Calculated properties

titanium (space group P6/mmm) (under 8 GPa) was studied in GFN1-xTB (tight binding), where its volume per atom equals 17.4 A^3/atom. Experiment gives Ti (P63/mmc) at ambient pressure a volume of 17.66 Å³/atom (diffraction).
Within LDA, InGa3Se3S (space group P3m1) ((0001) in-plane biaxial strain of +1.6%) is found to have a volume per atom of 24.4 A^3/atom.
PtCd2Zn (space group P4/mmm) (-2% uniaxial strain along [001]) was studied in PBEsol, where its volume per atom equals 17.2 A^3/atom.
MnFePd6 (space group P4/mmm) was studied in MACE-MPA-0 (machine-learned potential), where its volume per atom equals 15.1 A^3/atom.
SnGe (space group R3m) ((0001) in-plane biaxial strain of +0.8%) was studied in PBEsol, where its volume per atom equals 29.0 A^3/atom.
Th2Au (space group I4/mcm) was studied in r2SCAN, where its volume per atom equals 28.0 A^3/atom. As measured, it has a volume of 27.79 Å³/atom (diffraction).
Within PBEsol, NaCl-type baria (under 4 GPa) is found to have a volume per atom of 20.1 A^3/atom.
Within PBEsol, Ta3CN2 (space group Imm2) (+3% biaxial strain in the (001) plane) is found to have a volume per atom of 11.9 A^3/atom.